Computed values

revPBE run on C15 CaAl2 (space group Fd-3m) finished: lattice parameter along the a axis = 8.075 angstrom; vs measured: a = 8.02 Å (C15 Laves)
BEEF-vdW run on B2 RuZr (space group Pm3̄m) finished: net magnetization = 0.00 μB per atom
PBE+D3 run on hexagonal holmium manganite (space group P6₃cm) (remark: in its own antiferromagnetic order; 4f moments left out) finished: net magnetization = 0.00 μB per atom
r²SCAN0 run on rock-salt strontium selenide (space group Fm3̄m) finished: shear modulus (isotropic average) = 30.9 GPa, polycrystalline elastic modulus E = 75.9 GPa, orientation-averaged Poisson's ratio = 0.227, elastic stiffness coefficient c11 = 107 GPa, elastic stiffness coefficient c12 = 16.0 GPa, elastic stiffness coefficient c13 = 16.0 GPa
rev-vdW-DF2 run on La5Si3 (space group I4/mcm) finished: μ_spin(La) = 0.00 Bohr magnetons
PBEsol run on NaBa4Sb3O12 (space group Im-3m) finished: lattice parameter along the a axis = 8.278 angstrom; vs measured: a = 8.278 Å (298 K, diffraction)
revPBE run on AuBe5-type ZrNi5 (space group F-43m) finished: μ_spin(Zr) = 0.03 Bohr magnetons, μ_spin(Ni) = 0.34 Bohr magnetons
r²SCAN+rVV10 run on zirconium dodecaboride (space group Fm3̄m) finished: shear modulus (isotropic average) = 218 GPa, polycrystalline elastic modulus E = 502 GPa, orientation-averaged Poisson's ratio = 0.153, elastic stiffness coefficient c11 = 452 GPa, elastic stiffness coefficient c12 = 135 GPa, elastic stiffness coefficient c13 = 135 GPa; vs measured: C11 = 443 GPa (low-temperature measurement), C12 = 129 GPa (low-temperature measurement)
r²SCANh run on B2 nickel monoaluminide finished: shear modulus (isotropic average) = 89.8 GPa, polycrystalline elastic modulus E = 231 GPa, orientation-averaged Poisson's ratio = 0.287, elastic stiffness coefficient c11 = 248 GPa, elastic stiffness coefficient c12 = 147 GPa, elastic stiffness coefficient c13 = 147 GPa; vs measured: shear modulus = 71.5 GPa (polycrystal, 295 K), Young's modulus = 184 GPa (single crystal, aggregate average of measured single-crystal constants), Poisson's ratio = 0.307, C11 = 204.6 GPa (single crystal), C12 = 135.4 GPa (single crystal)
revTPSS run on Ba₂B₆O₁₃H₄ (space group P2₁) finished: formation energy per atom = -2.24 eV atom⁻¹
r²SCAN+rVV10 run on barium chromate (space group Pnma) finished: bulk modulus B = 60 GPa; vs measured: bulk modulus = 53 GPa (high-pressure X-ray diffraction in methanol-ethanol)
TASK run on CuAlTe2 (space group I-42d), on the r2SCAN+rVV10 structure finished: computed VBM–CBM gap = 2.29 eV; vs measured: band gap = 2.06 eV
MS2 run on CsCl-type CsI (space group Pm-3m) finished: longitudinal sound velocity = 2.19 km s⁻¹, v_T = 1.27 km s⁻¹, Debye temp. = 114 K; vs measured: longitudinal speed of sound = 2.212 km/s (CsCl structure, polycrystal, derived from elastic constants and density, VRH average), transverse speed of sound = 1.267 km/s (CsCl structure, polycrystal, derived from elastic constants and density, VRH average), Debye temperature = 126 K (from the elastic constants, on a single crystal)
RPBE run on GdFeO3 (space group Pnma) finished: high-frequency dielectric constant = 10.0
BLYP run on rutile osmium dioxide finished: formation energy per atom = -1.05 eV atom⁻¹; vs measured: formation enthalpy = -295.8 kJ/mol (298.15 K, solid-electrolyte emf with DSC heat capacity)
PBE run on europium iron garnet (Eu₃Fe₅O₁₂) finished: bulk modulus B = 127 GPa; vs measured: bulk modulus = 155 GPa (garnet, single crystal, 298 K, from single-crystal stiffnesses)